Calculated properties

SCAN gives RuAl₂ [I4/mmm, No. 139] (under biaxial strain of -1.5% in the (100) plane) a volume of 13.3 Å³/atom.
r2SCAN-L gives Cu5Zn4In [P4/mmm] (-1.6% uniaxial strain along [110]) a density of states within about 0.2 eV of the Fermi level of 0.226 states/eV per atom.
DD-r2SCANH gives lakargiite (calcium zirconate) a computed smallest direct gap of 6.483 eV.
DFT (PBEsol) gives C₁₆H₃₀Si₂ [P1̄, No. 2] (external pressure of 1.5 GPa) a computed smallest direct gap of 3.565 eV.
GW (G₀W₀@PBE) gives a sheet of SnInBiTe4 (+1% uniaxial strain along a shortest lattice vector) a computed smallest direct gap of 1.028 eV.
optB88-vdW gives La₂NiAs [Pnma, No. 62] (remark: doubtful: it includes the strain energy of another functional's geometry) a formation energy of -0.92 eV/atom.
r2SCAN+rVV10 gives BaNi₂Si [R3m, No. 160] a density of states within about 0.2 eV of the Fermi level of 0.788 states/eV per atom.
HSE06+D3(BJ) gives acetonitrile [P2₁/c, No. 14] (external pressure of 6 GPa) a lowest optical phonon at the zone centre (negative if imaginary) of 99.26 cm⁻¹.
DFT (LDA) gives VMnIrNi [Pmmm, No. 47] (lattice parameters set to VMnIrRh values) (remark: doubtful) a magnetic moment of 0.38 μB/atom.
DFT (r2SCAN) predicts that cubic perovskite CaNbO₃ [Pm3̄m, No. 221] has a density of states within about 0.2 eV of the Fermi level of 0.239 states/eV per atom.
DFT (PBEsol) predicts that BaCuZn3 [Pm-3m] has a Poisson's ratio (Hill average) of 0.276, a longitudinal speed of sound in a polycrystal of 3.829 km/s, a transverse speed of sound in a polycrystal of 2.132 km/s and an elastic Debye temperature of 255.1 K.
PET-OMat-S+D3(BJ) (machine-learned potential) predicts that strontium chloride [R3̄m, No. 166] has a shear modulus (Hill average) of 15.05 GPa, a Young's modulus (Hill average) of 36.70 GPa, an elastic constant C11 of 41.24 GPa, an elastic constant C12 of 14.01 GPa, an elastic constant C13 of 14.67 GPa and an elastic constant C33 of 29.30 GPa. In experiments on SrCl2 (fluorite, Fm-3m), the shear modulus is 14.34 GPa (single crystal, 300 K, isotropic Hill average from single-crystal elastic constants, ultrasonic pulse).
DFT (r2SCAN) predicts that rock-salt lanthanum nitride [Fm3̄m, No. 225] (external pressure of 3 GPa) has a volume of 18.3 Å³/atom. When LaN (Fm-3m) at ambient pressure is measured, the volume is 18.50 Å³/atom (diffraction).
DFT (LDA) gives Au₄SnSb [P4mm, No. 99] a volume of 19.8 Å³/atom.
DFT (PBEsol) predicts that TaCo [P21/m] (remark: doubtful: it relaxed to a cell whose proportions differ from the given one's by over 8%) has a transverse speed of sound in a polycrystal of 2.580 km/s and an elastic Debye temperature of 358.1 K.
PET-OMat-S+D3(BJ) (machine-learned potential) predicts that SrAsH [R3m, No. 160] (under biaxial strain of -0.75% in the (0001) plane) has an energy relative to the unstrained cell of 0.468 meV/atom and a mean in-plane stress, positive in tension of -0.497 GPa.